1. zinc-blende gallium monophosphide in #216: SCAN volume per atom 20.3 Å³/atom; vs experiment: volume 20.24 Å³/atom (diffraction)
2. CsCl-type YCu: r²SCAN volume per atom 20.8 Å³/atom